| Formula | Symmetry | System | measured | Theory | Result |
|---|---|---|---|---|---|
| hexagonal HfGe2 (hafnium germanide) | P6222, no. 180 | - | HfGe2 (Cmcm): volume = 18.03 Å³/atom (diffraction) | PET-OMAD-S (machine-learned potential) | mean atomic volume 17.3 Å^3/atom |
| tetragonal AuSn5Sb4 (gold tin antimonide) | I4/mmm, no. 139 | neutral tin interstitial, 30-atom cell, from the pure elements | - | PET-MAD-S 1.6 (machine-learned potential) | E_f 0.26 eV |
| MgCd2Se3 | C2/m | - | - | r²SCAN | mean atomic volume 22.2 Å^3/atom |
| Fe3Co2Ni2 | R3m | - | - | LDA | DOS near EF (about ±0.2 eV) 1.275 states/eV per atom; spin polarisation in the vicinity of the Fermi level -55.93 %; largest local spin magnetic moment μ_spin 2.411 Bohr magnetons |
| monoclinic SrLaAgSe3 (strontium lanthanum silver selenide) | P21/m, no. 11 | (100) surface, 7.6 Å film | - | HSE | ionisation energy 5.31 eV |
| Pd6CuAl2 | Fmmm | - | - | HSE | DOS near EF (about ±0.2 eV) 0.249 states/eV per atom |
| In9Ga2Sn | Pmmm | neutral In vacancy (site 6 of 6), 24-atom cell | - | HSE | DOS near EF (about ±0.4 eV) 0.409 states/eV per atom |
| Sr2Mn2OSe2F2 | I4/mmm | - | - | r²SCAN | cell length a 4.129 Å; cell length c 18.98 Å |